Calculated properties

K2O in P-3m1, No. 164 by SevenNet-0+D3(BJ) (machine-learned potential) (remark: doubtful: it relaxed to a cell whose proportions differ from the given one's by over 8%) => volume 30.7 Å³/atom; vs expt.: K2O (Fm-3m): volume = 22.22 Å³/atom (diffraction)